Calculated properties

trigonal GeHfO8Si2 (#156), at 1.5 GPa | PBEsol | CBM effective mass: 0.64 m0
tetragonal GeSi2Sr (#123), at 0.5 GPa | PBE+SOC | atomic volume: 21.0 Å3/atom
1:2 ordered perovskite Ba3MgNb2O9, -2.4% uniaxial strain along [0001] | LDA | CBM effective mass: 0.69 m0
tetragonal Sb (#141) | r²SCAN | unit cell dimension a: 6.090 Å | lattice parameter c: 3.140 Å | crystallographic density Dx: 6.945 g/cm³ | average nearest-neighbor distance ⟨dNN⟩: 3.140 Å | minimum pair distance r_min around Sb sites: 3.140 Å; vs experiment: Sb (α, R-3m): density 6.68 g/cm³
tetragonal Au2Pr2Sn (#127) | PET-OMat-S (machine-learned potential) | E_form: -0.82 eV per atom
wurtzite AsIn (#186) | LAK | atomic volume: 30.0 Å3/atom; vs experiment: AsIn (F-43m): volume 27.79 Å³/atom (diffraction)
Ge3SiO8 (P2/m), at 10 GPa | r²SCAN | CBM effective mass: 0.34 m0
hexagonal GaGeLi (#186), +1% biaxial strain in the (0001) plane | PBEsol | atomic volume: 17.5 Å3/atom; vs experiment: unstrained GaGeLi (P63mc): volume 17.07 Å³/atom (diffraction)
1T-NiTe2 (P-3m1) | r2SCAN+rVV10 | density of electronic states g(E) within roughly 0.2 eV on either side of the Fermi level: 0.511 states/eV per atom | mean Fermi speed: 5.875 10⁵ m/s
rhombohedral CaMo6S8 (#148), +0.8% uniaxial strain along [0001] | revPBE (remark: doubtful) | density of electronic states g(E) within roughly 0.4 eV on either side of the Fermi level: 0.455 states/eV per atom
orthorhombic Al9NbTaTi (#42) | WC | density of electronic states g(E) within roughly 0.4 eV on either side of the Fermi level: 0.276 states/eV per atom
Cu2AlGaO4 (P-3m1) | PBE | K0: 159 GPa
trigonal AlGa2P3 (#156) | PW91 | calculated bandgap: 1.68 eV
Hg6Si2O7, sheet, +1.2% uniaxial strain along a shortest lattice vector | PBE | electron affinity χ: 3.64 eV
trigonal ordered CdSe0.5Te0.5 (#156), +1.6% biaxial strain in the (0001) plane, other dimensions held | PBE+D3 | lowest optical-branch frequency at the BZ center (negative for an imaginary mode): 26.89 cm-1
rhombohedral C2CdHgO6 (#148) | HSE06+D3(BJ) | calculated bandgap: 3.13 eV